First-principles data

Formula; Space group; Case; experiment; Method; Remark; Result
alpha-HIO₃; -; -; -; r2SCAN+rVV10 and r2SCAN; -; mean longitudinal optical phonon energy 58 meV
orthorhombic Al1 Ca2 Ga1 O5; Ima2; -; -; DFT-r2SCAN; -; "elastic stiffness constant C44 68.3 GPa; elastic stiffness constant C55 89.3 GPa; elastic stiffness constant C66 99.4 GPa"
orthorhombic Bi1 Cu3 S4; Pmn2₁; -; -; DFT-r2SCAN; -; "single-axis rms displacement u_rms (Bi, 0 K) 0.041 angstrom; single-axis rms displacement u_rms (Cu, 0 K) 0.052 angstrom; single-axis rms displacement u_rms (S, 0 K) 0.057 angstrom"
monoclinic Mo1 N4 Sr3; C2/c; -; -; DFT-r2SCAN; -; static dielectric constant 12.8
triclinic Ga1 S3 Sr1; P-1; -; -; DFT-r2SCAN; -; "rms displacement of Sr along the a axis at 298 K 0.128 angstrom; rms vibrational amplitude of Sr in the b direction at 298 K 0.118 angstrom; rms displacement of Sr along c at 298 K 0.147 angstrom; rms displacement of Ga along the a axis at 298 K 0.129 angstrom; rms vibrational amplitude of Ga in the b direction at 298 K 0.103 angstrom; rms displacement of Ga along c at 298 K 0.099 angstrom"
rhombohedral O1 Zn1; R3m; mobile holes (h⁺); -; r2SCAN + SOC; The undoped crystal's own electrons and holes change the coefficient by 10 μV/K or more up to 10¹⁸ per cm³ at 900 K, and the second set's often at heavier doping and lower temperature too. Those values hang on the gap, and on giving electrons and holes the same relaxation time. r2SCAN usually makes a gap too narrow. HSE06 gives these bands a gap of 2.47 eV; "thermoelectric power (TEP) at 900 K with doping of 1e+18 per cubic centimetre 764 μV K⁻¹; thermoelectric power (TEP) at 900 K with doping of 1e+19 per cubic centimetre 602 μV K⁻¹; thermoelectric power (TEP) at 900 K with doping of 1e+20 per cubic centimetre 405 μV K⁻¹; thermoelectric power (TEP) at 900 K with doping of 1e+21 per cubic centimetre 215 μV K⁻¹"
BaGa2H2; P-3m1; holes; -; r2SCAN + SOC; The undoped crystal's own electrons and holes change the coefficient by 10 μV/K or more up to 10²⁰ per cm³ at 300 K, up to 10²⁰ at 600 K and up to 10²⁰ at 900 K, and the second set's often at heavier doping and lower temperature too. Those values, of which some even have their sign reversed, hang on the overlap, and on giving electrons and holes the same relaxation time. r2SCAN can close a real gap. HSE06 gives these bands no gap; "(S²σ/τ)_max at room temperature 2.4 ×10¹⁰ W/(m K² s); (S²σ/τ)_max at T = 600 K 8.4 ×10¹⁰ W/(m K² s); (S²σ/τ)_max at T = 900 K 18 ×10¹⁰ W/(m K² s)"
orthorhombic Ba1 Fe2 Se3; Pmc2₁; -; -; r2SCAN+rVV10; -; "average phonon frequency of the Ba atoms 64 cm⁻¹; average phonon frequency of the Fe atoms 197 cm⁻¹; average phonon frequency of the Se atoms 136 cm⁻¹"
rhombohedral O24 P6 Sb1 Ta3; R3; -; -; DFT-r2SCAN; -; mean longitudinal optical phonon energy 75 meV
Na2Hf(OH)6; R-3; -; volume = 9.84 Å³/atom (diffraction); r2SCAN+rVV10; -; V/N 9.4 Å³ per atom
monoclinic Ca1 Nb2 O6; C2/m; -; Ca1 Nb2 O6 (Pbcn): refractive index = 2.07 (along a, alpha index); DFT-r2SCAN; -; "electronic part of the relative permittivity (εel) 3.96; ionic contribution to the dielectric constant 11.1; refractive index 1.99; Δn 0.194; sub-gap reflectivity R 0.110; optical polarizability 14.7 Å³ per formula unit"
tetragonal Be1 P2; P4₁2₁2; 600 K; -; DFT-r2SCAN; -; "phonon frequency below which 50% of the heat is carried for a grain size of 100 nm 122 cm⁻¹; phonon frequency below which 90% of the heat is carried for a grain size of 100 nm 193 cm⁻¹"
trigonal H6 Na2 O6 Pt1; P-3; -; -; r2SCAN+rVV10; -; "energy above hull (E_hull) 0.0 meV atom⁻¹; cohesive energy per atom 3.86 eV/atom; calculated density 4.37 g cm⁻³; SOC-corrected formation energy -1.230 eV/atom"
CuAu2InO6; C2/c; holes; -; r2SCAN + SOC; "The undoped crystal's own electrons and holes change the coefficient by 10 μV/K or more up to 10¹⁹ per cm³ at 600 K and up to 10²⁰ at 900 K, and the second set's often at heavier doping and lower temperature too. Those values, of which some even have their sign reversed, hang on the gap, and on giving electrons and holes the same relaxation time. r2SCAN usually makes a gap too narrow. HSE06 gives these bands a gap of 1.81 eV; The holes are so heavy that they may hop rather than move in bands, which the calculation assumes"; "thermoelectric power (TEP) at room temperature with doping of 1e+18 per cubic centimetre 751 μV K⁻¹; thermoelectric power (TEP) at room temperature with doping of 1e+19 per cubic centimetre 552 μV K⁻¹; thermoelectric power (TEP) at room temperature with doping of 1e+20 per cubic centimetre 354 μV K⁻¹; thermoelectric power (TEP) at room temperature with doping of 1e+21 per cubic centimetre 158 μV K⁻¹"
tetragonal Al2 Ca2 O7 Si1; P-42₁m; -; -; DFT-r2SCAN; -; "elastic stiffness constant C11 221 GPa; elastic stiffness constant C12 92.7 GPa; elastic stiffness constant C13 59.1 GPa; elastic stiffness constant C33 172 GPa; elastic stiffness constant C44 43.0 GPa; elastic stiffness constant C66 83.7 GPa"
SrPd(SeO3)2; C2/c; at 600 K; -; DFT-r2SCAN; -; "median mean free path of heat carriers 5.7 nm; median group velocity of heat-carrying phonons 2.0 km/s; median lifetime of the phonons responsible for heat conduction 2.7 ps"